DFT results

GaAlCuLiSe4 (space group Ama2) by PET-OMAD-S (machine-learned potential) => V/N 22 A^3/atom
Sr2SnI6 (space group R-3m) by r2SCAN+D3(BJ) => V/N 44 A^3/atom
In3Al2As2Sb3 (space group R3m) by PBEsol => V/N 30 A^3/atom
Ag2Cu3CoSn2 (space group Pm), at 2 GPa by PBEsol => V/N 15 A^3/atom
Sr2Ni4Mg3Zn3 (space group P6/mmm) by OFR2 => V/N 18 A^3/atom
TiNb5NiPt (space group Pmm2), +0.75% biaxial strain in the (100) plane by PBEsol => V/N 16 A^3/atom
AlYI (space group P-3m1) by rev-vdW-DF2 => V/N 30 A^3/atom
Kr (space group Im-3m) by SevenNet-0+D3(BJ) (machine-learned potential) => V/N 51 A^3/atom
In2K2O2TeS (space group Pmm2) by PBEsol => V/N 26 A^3/atom
FeScNa2O4 (space group P2/m) by MACE-MPA-0 (machine-learned potential) => V/N 12 A^3/atom
MoNb4Ti (space group F-43m) by AM05 => V/N 18 A^3/atom
WTiHf4 (space group Amm2) by N12 => V/N 20 A^3/atom
AlB2-type NbB2 by r²SCAN => V/N 9 A^3/atom
MgSc2Se4 (space group P-42m) by HSE06 => V/N 29 A^3/atom
GaPtV (space group Cmcm), [010] axis strained uniaxially by -1.5% by HSE06 => V/N 15 A^3/atom
U3O8 (space group Cmmm), ε_biax = +2.25% in the (010) plane by PBEsol => V/N 15 A^3/atom; vs experiment: unstrained U3O8 (C222): volume = 15.08 Å³/atom (diffraction)